According to HSE06+D3, chalcopyrite BeSiSb2 (I-42d) has a formation energy per atom of 0.06 eV atom⁻¹.
At the DFT (r2SCAN) level, La2CoO4 (P42/ncm) shows a formation energy per atom of -2.94 eV atom⁻¹.
According to DFT (r2SCAN), L12 FePt3 (Pm-3m) has a formation energy per atom of -0.30 eV atom⁻¹. In experiments on it, the formation enthalpy is -82.6 kJ/mol (give or take 0.024).
According to DFT (r2SCAN), W3Sn (Pm-3n) has a formation energy per atom of 0.39 eV atom⁻¹.
According to DFT (r2SCAN), AgBi3 (Imm2) has a formation energy per atom of 0.18 eV atom⁻¹.
According to HSE06+D3, ordered Hg0.2Cd0.8Te (R3m) has a formation energy per atom of -0.41 eV atom⁻¹.
At the hybrid DFT (HSE06) level, HfMoN2 (P-6m2) shows a formation energy per atom of -0.90 eV atom⁻¹.
According to r2SCAN+U, CaCoGeO4 (Pnma) has a formation energy per atom of -2.24 eV atom⁻¹.
At the DFT (r2SCAN) level, BaGdZn2Ge2 (P6_3/mmc) shows a formation energy per atom of -0.66 eV atom⁻¹.
At the DFT (r2SCAN) level, K2Mg5In3 (I4/mmm) shows a formation energy per atom of -0.14 eV atom⁻¹.
According to DFT (r2SCAN), Zr2NbC2 (C2/m) has a formation energy per atom of -0.75 eV atom⁻¹.
According to rev-vdW-DF2, MoTeSe (P-3m1) has a formation energy per atom of -0.44 eV atom⁻¹.
According to hybrid DFT (HSE06), Bi2NiO6 (P4_2/mnm) has a formation energy per atom of -0.88 eV atom⁻¹.
At the DFT (r2SCAN) level, HgZnTeS (R3m) shows a formation energy per atom of -0.37 eV atom⁻¹.
According to DFT (LDA), Sr3MgIn (Cmcm) has a formation energy per atom of -0.26 eV atom⁻¹.
According to r2SCAN+rVV10, La3GaO (Pm-3m) has a formation energy per atom of -1.55 eV atom⁻¹.
At the r2SCAN+rVV10 level, SrPtSn (Pnma) shows a formation energy per atom of -0.94 eV atom⁻¹.
At the HSEsol level, Al5As3S3 (Cm) shows a formation energy per atom of -0.84 eV atom⁻¹.
According to HSEsol, Tl2CdSnTe4 (I-42m) has a formation energy per atom of -0.36 eV atom⁻¹.
At the DFT (r2SCAN) level, Ba2TeF2 (P-3m1) shows a formation energy per atom of -3.28 eV atom⁻¹.
At the DFT (r2SCAN) level, C14 Laves phase NbFe2 shows a formation energy per atom of -0.03 eV atom⁻¹. Experimentally, NbFe2 (P63/mmc) has a formation enthalpy of -61.4 kJ/mol (C14).
According to r2SCAN+U+rVV10, Na3Mn2Cl8 (P-1) has a formation energy per atom of -1.71 eV atom⁻¹.
At the r2SCAN+rVV10 level, Ag3NSeO3 (R3c) shows a formation energy per atom of -0.12 eV atom⁻¹.
According to DFT (r2SCAN), In4SnSe4 (Pa-3) has a formation energy per atom of -0.61 eV atom⁻¹.
At the DFT (r2SCAN) level, SrSn2O3 (P21/c) shows a formation energy per atom of -1.99 eV atom⁻¹.
At the hybrid DFT (HSE06) level, alpha-dimagnesium tricarbide shows a formation energy per atom of 0.16 eV atom⁻¹. Experimentally, Mg2C3 (Pnnm) has a formation enthalpy of 79.5 kJ/mol (298 K).
At the DFT (r2SCAN) level, Ba2GdReO6 (Fm-3m) shows a formation energy per atom of -2.88 eV atom⁻¹.
According to r2SCAN+rVV10, Ag3SbS4 (Pmn2_1) has a formation energy per atom of -0.16 eV atom⁻¹.
At the r2SCAN+rVV10 level, Fe12As5 (R32) shows a formation energy per atom of -0.01 eV atom⁻¹.
At the DFT (r2SCAN) level, Sc2MgTi4Ir5 (Immm) (no spin) shows a formation energy per atom of -0.80 eV atom⁻¹.
According to DFT (r2SCAN), Zn2SiO4 (Pnma) has a formation energy per atom of -2.20 eV atom⁻¹. As measured, Zn2SiO4 (R-3) has a formation enthalpy of -1636.7 kJ/mol (298 K).
At the DFT (r2SCAN) level, ordered AgGaSe1.5S0.5 (C2) shows a formation energy per atom of -0.56 eV atom⁻¹.